DFT results

Formula & Symmetry & Case & measured & Functional & Result \\
\hline
V2Ga5 & P4/mbm & (100) surface, slab: large & - & RPBE & adsorption energy of H by RPBE -0.699 eV \\
double perovskite NaGdMgWO6 & - & - & - & HSE06 & calculated band gap 4.99 eV \\
Sr2Ca4N3Cl3 & P-3m1 & - & - & HSE06 & calculated least direct gap 3.21 eV; calculated band gap with spin-orbit coupling 3.21 eV \\
Heusler LiAg2In & Fm-3m & (110) surface & - & r²SCAN & adsorption energy of H by r2SCAN 0.00 eV; adsorption energy of OOH by r2SCAN 2.644 eV; adsorption energy of H less that of OOH by r2SCAN -2.65 eV \\
inverse perovskite Sr3PbO & - & (110) facet & - & r²SCAN & surface energy 0.70 J/m² \\
Cu3NbO4 & Pnma & - & - & r²SCAN & volume 13.2 Å³ per atom \\
AlTaO4 & Pbcn & (010) facet, slab: large & - & the study of adsorption in HSE06+D4 (starting from r²SCAN's structures) & adsorption energy of OH by HSE06+D4 1.63 eV \\
kesterite Cu2ZnSnSe4 & I-4 & - & Cu2ZnSnSe4 (I-42m): volume 22.93 Å³/atom (diffraction) & r²SCAN & volume 23.1 Å³ per atom \\